DFT results

A15 V3Pt [Pm-3n], +1.5% uniaxial strain along [110], other dimensions held by DFT-PBEsol → density of states within about 0.2 eV of the Fermi level 1.444 states/eV per atom, energy relative to the unstrained cell 3.533 meV/atom, uniaxial stress, positive in tension 5.378 GPa
NiPt [No. 166], (10-10) plane strained biaxially by +1.5% by rev-vdW-DF2 → net magnetic moment 0.5 μB per atom [measured: unstrained Ni0.5Pt0.5 (alloy, Fm-3m): saturation moment per atom = 0.22 μB (average moment per atom)]
TlHgRhI6 [No. 149] by DFT-HSE06 (remark: without LO-TO splitting) → highest zone-center phonon frequency 206 cm⁻¹
Ag2CuSbSe4 [No. 121] by PET-MAD-S 1.6 (machine-learned potential) → elastic constant C44 18.73 GPa, Poisson's ratio (Hill average) 0.377, longitudinal speed of sound in a polycrystal 3.505 km/s, transverse speed of sound in a polycrystal 1.555 km/s, elastic Debye temperature 176.9 K
Sr2Ni2Si5Ge [Amm2] by HSE12s → volume 17 Å³ per atom
Y2SbSe [R-3m] by DFT-HSE06 → density of states within about 0.2 eV of the Fermi level 0.330 states/eV per atom, mean Fermi velocity 7.327 10⁵ m/s
V2W [No. 139] by DFT-r2SCAN → density of states within about 0.2 eV of the Fermi level 1.137 states/eV per atom, mean Fermi velocity 4.257 10⁵ m/s, Drude plasma energy (mean over directions) 7.037 eV, Drude plasma energy (in the basal plane) 7.441 eV, Drude plasma energy (along c) 6.150 eV, resistivity times mean free path, ρλ (mean over directions) 5.122 10⁻¹⁶ Ω m²
ordered Mg0.2Cd0.8S [No. 160] by DFT-r2SCAN → hole mass (harmonic mean over directions) 0.458 m_e